formula; space group; system; theory; remark; result; observed
zirconium nitride (Zr3N); P6322; -; HSE; -; formation energy from the elements -1.03 eV atom⁻¹; -
germanium disulfide (GeS2); Fdd2; +1.6% uniaxial deformation along [010], cell otherwise fixed; GGA-PBEsol; without LO-TO splitting; highest-frequency Γ mode without LO–TO splitting 427 cm⁻¹; -
cesium zinc arsenide (CsZnAs); C2/m; external pressure of 2 GPa; r²SCAN; without LO-TO splitting; highest-frequency Γ mode without LO–TO splitting 277 cm⁻¹; -
ordered Ge0.5Si0.5; Iba2; -; SG4; -; mean density of states in a window of roughly ±0.2 eV centred on EF 0.193 states/eV per atom; -
MnIrCoPb; F-43m; at 12 GPa; PBEsol+SOC; -; "mean density of states in a window of roughly ±0.2 eV centred on EF 0.315 states/eV per atom; maximum local spin moment 3.413 μB; highest atom-resolved orbital moment mL in absolute value 0.056 μB"; -
cubic titanium trialuminide; -; biaxial ε∥ = +1%, (001) plane; HSE03; without LO-TO splitting; highest-frequency Γ mode without LO–TO splitting 348 cm⁻¹; -
silver titanium telluride (Ag4TiTe4); I-42m; ε_biax = -4.5% in the (110) plane, all other strains zero; HSE; -; "computed smallest direct gap 1.897 eV; strain energy Es 36.80 meV/atom; ⟨σ∥⟩ (tension positive) -4.951 GPa"; -
ZrSe2; Pbca; -; r²SCAN; -; volume 23.2 Å³ per atom; -
HfSn2S6; R-3; at 0.5 GPa; r²SCAN+D3(BJ); -; ΔV/V0 -1.773 %; -
intermetallic Ta3CuZn2; P4/mmm; -; GGA-PBEsol; -; volume 15.1 Å³ per atom; -
TaAsO5; P4/nmm; -; r²SCAN; -; "length of lattice vector a 6.713 Å; c lattice constant 3.964 Å; density ρ 6.244 g/cc"; -
intermetallic Co4CuAgAl2; Cmmm; biaxial ε∥ = +4.5%, (001) plane; HISS; doubtful: the run may have ended in a false, metastable or unconverged electronic or spin state; net spin moment 0.91 μ_B/atom; -
intermetallic Ni3Ga2Zn; P-3m1; -; GGA-PBEsol; -; B0 175 GPa; -
ScInAlN3; P3m1; at 8 GPa; MS-B86bl; -; computed smallest direct gap 2.561 eV; -
ordered In0.375Ga0.625P0.25As0.75; R3m; external pressure of 1 GPa; MACE-MPA-0 (machine-learned potential); -; volume 24.8 Å³ per atom; -
intermetallic PtCu3; C2/m; -; HSE; -; formation energy from the elements -0.15 eV atom⁻¹; PtCu3 (Pm-3m): formation enthalpy = -43.19 kJ/mol (powder, direct synthesis calorimetry)